{"formula": "SrP2O4F4", "sg": "P4/nbm, #125", "xc": "r²SCAN+rVV10", "atomic volume [Å3/atom]": 14}
{"formula": "Nd2O2Te", "sg": "I4/mmm, #139", "xc": "r2SCAN", "atomic volume [Å3/atom]": 21, "experiment": "volume 20.75 Å³/atom (diffraction)"}